First-principles data

| formula | symmetry | system | functional | result | experiment |
|---|---|---|---|---|---|
| Sc2SSe2 | C2/m, #12 | - | DFT-r2SCAN | lattice constant a 6.529 Å; lattice constant b 11.46 Å; lattice constant c 6.492 Å; density 4.005 g/cm³; mean distance to the nearest neighbour 2.622 Å; β of the conventional cell 107.2 ° | - |
| n = 2 Ruddlesden–Popper Ti2Sr3O7 | - | under biaxial strain of -1.5% in the (110) plane | DFT-r2SCAN | lattice constant a 3.898 Å; lattice constant c 20.08 Å; density 5.125 g/cm³; mean distance to the nearest neighbour 2.093 Å; shortest distance from Sr to its first shell of neighbours 2.435 Å; longest distance from Sr to its first shell of neighbours 2.797 Å | unstrained Ti2Sr3O7 (Ti2Sr3O7 type, I4/mmm): a = 3.9, c = 20.38 Å |
| FeCo2Ni2 | R3m | - | DFT-PBEsol | lattice constant a 2.450 Å; lattice constant c 30.39 Å; density 9.181 g/cm³; mean distance to the nearest neighbour 2.450 Å; shortest distance from Fe to its first shell of neighbours 2.450 Å; longest distance from Fe to its first shell of neighbours 2.499 Å | - |
| C4H10Br2CuN10 | P-1, #2 | - | r2SCAN+D3(BJ) | lattice constant a 5.169 Å; lattice constant b 6.413 Å; lattice constant c 9.029 Å; density 2.436 g/cm³; mean distance to the nearest neighbour 1.291 Å; shortest distance from H to its first shell of neighbours 1.017 Å | a = 5.222, b = 6.508, c = 9.117 Å (295 K, X-ray powder diffraction, on the paper's own axes) |